DFT results

crystal, symmetry, system, theory, remark, result, expt.
ordered Sr0.5Ca0.5PtGa, #164, -, HSE, -, cell volume per atom 22.5 Å³ per atom, -
Mg3AuN, Pm-3m, -, HSE, -, K_0 90 GPa, -
ZnGa4P4S, R3m, -, PET-OMAD-S (machine-learned potential), -, K_0 77 GPa, -
Ba2SrZn, #99, -, GGA-PBEsol, -, D(E) averaged from about 0.2 eV below to about 0.2 eV above E_F 1.255 states/eV per atom; average electron speed at the Fermi level 3.060 10⁵ m/s; isotropic shear modulus μ (Hill approximation) 10.19 GPa; Hill Young's modulus E_H 24.54 GPa; C11 34.12 GPa; C12 4.01 GPa, -
InP (indium(III) phosphide), #136, -, HSE, -, computed min. direct gap 1.508 eV, InP (F-43m): band gap = 1.35 eV (300 K)
AuPS2, #8, -, PET-MAD-S 1.6+D3(BJ) (machine-learned potential), -, isotropic shear modulus μ (Hill approximation) 18.08 GPa; Hill Young's modulus E_H 46.22 GPa; Hill-averaged Poisson ratio 0.278, -
orthorhombic silicon diselenide, -, under 2 GPa pressure, r²SCAN+rVV10, -, cell volume per atom 25.1 Å³ per atom, SiSe2 (Ibam) at ambient pressure: volume = 28.25 Å³/atom (diffraction)
Na2CuAsS4, I-42m, -, MACE-MPA-0 (machine-learned potential), -, formation energy from the elements -0.49 eV/atom, -
BaO3, #41, under 7.5 GPa pressure, r²SCAN, -, cell volume per atom 15.0 Å³ per atom, -
Te (tellurium), #152, +0.5% strain applied along the [0001] axis, HSE, -, computed E_g 0.96 eV, unstrained Te (P3121): band gap = 0.33 eV (0 K)
WMo3S8, P-6m2, -, r²SCAN, doubtful, CBM effective mass 0.64 m₀, -
SiSSe, #46, (010) in-plane biaxial strain of -1%, HSE06+D3, -, computed E_g 3.43 eV, -
BeZn3STe3, R3m, -, GGA-PBEsol, doubtful, average electronic part of the relative permittivity 8.123; directionally averaged long-wavelength refractive index 2.850, -
Mg2TiO4 (magnesium orthotitanate), #12, using the Mg2HfO4 cell parameters, GGA-PBEsol, without LO-TO splitting, highest phonon wavenumber at q = 0 (without LO–TO splitting) 637 cm⁻¹, "unstrained Mg2TiO4 (alloy, Fd-3m): highest zone-centre phonon = 728 cm⁻¹ (Raman spectroscopy)"
ZrPt2SSe5, P3m1, -, HSE06+D3(BJ), -, computed min. direct gap 1.320 eV, -
Ag2Al2Se2TeS, P1, at 4 GPa, GGA-PBEsol, -, lowest ω_opt(Γ) (< 0 if imaginary) 25.17 cm⁻¹; average electronic part of the relative permittivity 7.934; directionally averaged long-wavelength refractive index 2.817, -
Au2SnInSb, P3m1, -, PET-OMat-S (machine-learned potential), -, isotropic shear modulus μ (Hill approximation) 3.61 GPa; Hill Young's modulus E_H 10.61 GPa; C11 66.65 GPa; C12 62.97 GPa; C13 52.44 GPa; C33 65.19 GPa, -
NbTi5C6, #164, -, r²SCAN+SOC, -, formation energy from the elements -1.00 eV/atom, -
CsZn4P3, P4/mmm, +1.2% uniaxial strain along [001], GGA-PBEsol, without LO-TO splitting, highest phonon wavenumber at q = 0 (without LO–TO splitting) 316 cm⁻¹, -
Kr (krypton), #223, under 1.5 GPa pressure, rVV10, -, lowest ω_opt(Γ) (< 0 if imaginary) 25.68 cm⁻¹, -
Sb3AlNAs3, #8, -, r²SCAN, doubtful: it relaxed to a cell whose proportions differ from the given one's by over 8%; without LO-TO splitting, highest phonon wavenumber at q = 0 (without LO–TO splitting) 687 cm⁻¹, -
LuSi2NbO8, #119, -, r²SCAN, -, lowest ω_opt(Γ) (< 0 if imaginary) 125.0 cm⁻¹; orientation-averaged phonon thermal conductivity at 300 K 14.40 W/(m·K); 300 K lattice thermal conductivity (LTC) transverse to the c axis 14.38 W/(m·K); lattice contribution to the c-axis thermal conductivity at 300 K 14.43 W/(m·K); mean κ_lat of the monoisotopic crystal at T = 300 K 14.42 W/(m·K), -
Sc3Ir2Ni, #65, -, HSE, -, D(E) averaged from about 0.2 eV below to about 0.2 eV above E_F 0.365 states/eV per atom, -
vanadium aluminum carbide MAX phase, -, "biaxially strained by -1.5% in the (11-20) plane, cell otherwise fixed", GGA-PBEsol, -, computed E_g 0.00 eV, "unstrained V2AlC (MAX phase, P63/mmc): band gap = 0 eV (a metal, no gap)"
Cs3RbCu2P2, Pm, -, r²SCAN, doubtful, average electronic part of the relative permittivity 6.091; directionally averaged long-wavelength refractive index 2.468, -
ordered MgZn0.5Cd0.5PtO4, #44, -, GGA-PBEsol, doubtful, low-frequency dielectric constant 10.3, -
SrC2N2Se2, C2/c, on the lattice of CaC2N2Se2, GGA-PBEsol, -, computed min. direct gap 3.087 eV, -
CsNaMg2P2, P4mm, -, GGA-PBEsol, -, cell volume per atom 26.4 Å³ per atom, -
InGa2P3, #119, (001) in-plane biaxial strain of -2.4%, HSE, -, computed min. direct gap 2.166 eV; strain energy per atom 10.90 meV/atom; mean biaxial stress (tension positive) -3.346 GPa, -
ordered TaGe0.25Sn0.75, #65, -, r²SCAN, -, formation energy from the elements 0.26 eV/atom, -
Ca4Ga6O13, I-43m, -, HSE12s, -, computed E_g 5.15 eV, -
Cd3Hg3Se5Te, #156, (10-10) in-plane biaxial strain of -1%, GGA-PBEsol, -, cell volume per atom 29.2 Å³ per atom, -